Calculated properties

Within PET-OMat-S (machine-learned potential), tetragonal ordered Ga0.6In0.4Bi (I-4m2, #119) (biaxial ε∥ = +1.6%, (100) plane) is found to have a volume of 37.2 Å³/atom. orthorhombic RbHS (Cmcm, #63) was studied in PET-OMat-S (machine-learned potential), where its volume equals 27.3 Å³/atom. Within GGA-PBEsol, L12 Pd3V (+0.75% strain applied along the [111] axis) (remark: not the ground state) is found to have a volume of 14.2 Å³/atom. Measurements on unstrained Pd3V (I4/mmm) find a volume of 14.34 Å³/atom (diffraction). Within GGA-PBEsol, rhombohedral KSbF6 (R-3, #148) (remark: doubtful: two programs disagree under PBEsol) is found to have a volume of 15.7 Å³/atom. Within MACE-MPA-0 (machine-learned potential), FeB-type HfSi (biaxial ε∥ = +1.5%, (100) plane) is found to have a volume of 17.3 Å³/atom. When unstrained HfSi (Pnma) is measured, the volume is 16.97 Å³/atom (diffraction). Within PET-OMat-S (machine-learned potential), orthorhombic PtLa2Si3 (Pmm2, #25) is found to have a volume of 22.0 Å³/atom. Within LDA, hcp Ir (P63/mmc, #194) is found to have a volume of 14.0 Å³/atom. When Ir (Fm-3m) is measured, the volume is 14.15 Å³/atom (diffraction). In3Ga3N4As2 (P3m1) was studied in r²SCAN, where its volume equals 16.9 Å³/atom.